Calculated properties

Within hybrid DFT (HSE06), Ti4Bi2Pb2O13 in Imm2 (remark: without LO-TO splitting) is found to have a highest Γ-point phonon frequency of 841 cm-1. Within an optimally tuned hybrid (PBE-based), CuBTe2 in I-42d is found to have an optimally tuned α_SR of 29.3 % and a spread Ω of the Wannier function used in the optimal tuning of 3.08 Å². Within r²SCAN+U, WO2F in C2/c is found to have a magnetization M of 0.00 Bohr magnetons per atom. Ru2Ta in Pnma was studied in DFT (r2SCAN), where its volumetric mass density equals 14.11 g cm⁻³, its E_hull (compound itself excluded from the hull) equals 41 meV per atom, its atomisation energy per atom equals 7.17 eV/atom and its total DOS at the Fermi energy equals 0.62 per eV per atom. Within DFT (r2SCAN), TiVAl4B12 in P6/mmm is found to have a volumetric mass density of 3.74 g cm⁻³, an E_hull (compound itself excluded from the hull) of 52 meV per atom, an atomisation energy per atom of 5.74 eV/atom and a total DOS at the Fermi energy of 0.15 per eV per atom. When CoLiO2 (R-3m) is measured, the thermal conductivity is 4 W/(m K) (polycrystal, 280 K, steady-state). HT-CoLiO2 (temperature: 300) was studied in Boltzmann equation in r²SCAN+U+rVV10, where its directionally averaged lattice thermal conductivity κ_lat at 300 K from r2SCAN+U with van der Waals corrections equals 34.3 W/m-K, its lattice thermal conductivity along the least conductive direction at 300 K (BTE, r2SCAN+U) equals 9.83 W/m-K, its κ_lat anisotropy ratio (max/min) at 300 K from BTE calculations using r2SCAN with a Hubbard U correction equals 4.73, its average frequency-normalised phonon broadening at 300 K from r2SCAN+U Boltzmann transport calculations equals 1.30 % and its wave-like tunneling fraction of the lattice thermal conductivity at 300 K from the Boltzmann transport equation with r2SCAN+U equals 1.00 %. Within r²SCAN, with independent particles, Ta2NbN3 in P-62m is found to have an optical constant k of the film at 193 nm of 1.89, a n (film, λ = 193 nm) of 2.57 and a film thickness required to reach an optical density of 3 at 193 nm of 54 nm. InSb2S4Cl in C2/m was studied in r²SCAN+rVV10, where its volumetric mass density equals 4.74 g cm⁻³, its E_hull (compound itself excluded from the hull) equals 28 meV per atom and its atomisation energy per atom equals 3.32 eV/atom.